DFT results

With GGA-PBEsol, we obtain for In5AlN3As3 in P3m1, no. 156 a formation energy of -0.02 eV per atom.
As measured, unstrained MnAlGe (Cu2Sb type, P4/nmm) has a saturation moment per atom of 0.567 μB. With GGA-PBEsol, we obtain for Cu2Sb-type MnAlGe in P4/nmm, no. 129 (-1.5% biaxial strain in the (001) plane) a magnetic moment of 0.61 μB per atom.
With GGA-PBEsol, we obtain for rock-salt YSe in Fm-3m, no. 225 a density of states within about 0.2 eV of the Fermi level of 0.489 states/eV per atom, a mean Fermi velocity of 8.536 10⁵ m/s, a shear modulus (Hill average) of 35.01 GPa, a Young's modulus (Hill average) of 92.76 GPa, an elastic constant C11 of 220.4 GPa and an elastic constant C12 of 22.14 GPa.
Calculations on LaYNi2Ge4 in Amm2, no. 38 (-0.75% biaxial strain in the (001) plane) with N12 yield a density of states within about 0.2 eV of the Fermi level of 0.465 states/eV per atom.
With GFN1-xTB (tight binding), we obtain for TiSSe in I212121 (remark: doubtful: it relaxed to a cell whose proportions differ from the given one's by over 8%) a hole mass (harmonic mean over directions) of 3.203 m_e.
Calculations on a free-standing 2D crystal of BiSb3SeTe5 (+1% uniaxial strain in its plane, at right angles to a shortest lattice vector) with DFT-LDA yield a theoretical smallest direct gap of 1.027 eV.
With HSE, we obtain for CdTiSi2O7 in C2, no. 5 a theoretical band gap of 4.63 eV.
With SCAN, we obtain for Mg2Pt4B in Cmmm, no. 65 (at 6 GPa) a density of states within about 0.2 eV of the Fermi level of 0.289 states/eV per atom.
With MACE-MPA-0 (machine-learned potential), we obtain for Mg3Ga2O6 in R3m an elastic constant C44 of 49.87 GPa, a Poisson's ratio (Hill average) of 0.356, a longitudinal speed of sound in a polycrystal of 7.104 km/s, a transverse speed of sound in a polycrystal of 3.358 km/s and an elastic Debye temperature of 498.2 K.
With r²SCAN, we obtain for Ba6NiZn in P-31c, no. 163 an elastic constant C33 of 22.72 GPa, an elastic constant C44 of 5.12 GPa, a Poisson's ratio (Hill average) of 0.273, a longitudinal speed of sound in a polycrystal of 2.191 km/s, a transverse speed of sound in a polycrystal of 1.225 km/s and an elastic Debye temperature of 108.8 K.
Calculations on YTiPt6 in P4/mmm, no. 123 with GGA-PBEsol yield an elastic constant C33 of 322.9 GPa, an elastic constant C44 of 120.6 GPa, a Poisson's ratio (Hill average) of 0.309, a longitudinal speed of sound in a polycrystal of 4.564 km/s, a transverse speed of sound in a polycrystal of 2.399 km/s and an elastic Debye temperature of 318.4 K.
Calculations on Sc8Co4SnSb3 in Cm, no. 8 with PET-OMat-S (machine-learned potential) yield a formation energy of -0.57 eV per atom.
Calculations on KAsZr2O6 in Amm2, no. 38 (at 6 GPa) with TPSS yield a hole mass (harmonic mean over directions) of 1.830 m_e.
In experiments on Ag3VO4 (C2/c), the volume is 14.58 Å³/atom (100 K, diffraction). With GGA-PBEsol, we obtain for Ag3VO4 in P-43m, no. 215 a volume of 14.8 Å³ per atom.
Calculations on Pb4CdS2Se3 in R3m (at 2 GPa) with GGA-PBEsol yield a change in volume of -3.069 %.
Calculations on Mg3GeZn3O7 in R3m, no. 160 (on the lattice of Mg3CdZn3O7) with r²SCAN yield a mean distance to the nearest neighbour of 1.988 Å and a mean distance from the Ge site to its 4 nearest neighbours of 2.201 Å.
Calculations on MgCoCu2B in P4/mmm, no. 123 with PET-OMat-S (machine-learned potential) yield a bulk modulus of 131 GPa.
With TM, we obtain for Hf2Zr3N4 in P-3m1 (at 6 GPa) a volume of 12.8 Å³ per atom.
With WC, we obtain for Ta3Nb4Fe in P4/mmm (no spin) (remark: doubtful: it includes the strain energy of another functional's geometry) an energy relative to the ferromagnetic start of 44.01 meV per Fe atom.
Calculations on PtNb2Se6 in C2/m, no. 12 (+1.6% biaxial strain in the (010) plane) with rev-vdW-DF2 yield a volume of 22.6 Å³ per atom.
With GGA-PBEsol, we obtain for Mo3V2 in P4/mmm, no. 123 a formation energy of -0.12 eV per atom.
Calculations on Sr2Fe3O5 in Immm, no. 71 with BEEF-vdW (remark: doubtful: it includes the strain energy of another functional's geometry) yield a formation energy of -1.74 eV per atom.
In the lab, MgGeO3 (Pbca) shows an optical gap of 5.68 eV (polycrystal, 295 K, diffuse reflectance). With mBJ, we obtain for perovskite MgGeO3 a theoretical band gap of 4.81 eV.
With HSE, we obtain for BaFePtP2 in F222 (-3% uniaxial strain along [110]) (remark: doubtful: it relaxed to a cell whose proportions differ from the given one's by over 8%) a volume of 20.2 Å³ per atom.
With TPSSh, we obtain for Cd2GaBiO6 in R3 (on the lattice of Mg2GaBiO6) a theoretical smallest direct gap of 1.497 eV.
Calculations on Pt2Cu3Al5 in P4/mmm (+3.6% uniaxial strain along [110], other dimensions held) with r²SCAN yield a theoretical band gap of 0.00 eV.
With PBE+U, we obtain for LiNi2Ga3O8 in Cm, no. 8 a formation energy of -1.79 eV per atom.
With GGA-PBEsol, we obtain for PbTl2MoWO8 in R3m, no. 160 (remark: doubtful) an electron effective mass of 2.26 electron masses.
With r²SCAN, we obtain for NiPtF6 in R-3, no. 148 (remark: doubtful) an electron effective mass of 3.11 electron masses.
With GGA-PBEsol, we obtain for Sr2HfMoO6 in Fm-3m, no. 225 a bulk modulus of 187 GPa.
Calculations on La2Lu2SiGeO in I4mm, no. 107 with HISS yield a theoretical band gap of 0.00 eV.
Calculations on Ag2InBiI6 in R3, no. 146 (on the lattice of K2InBiI6) with HSE yield a theoretical band gap of 2.62 eV.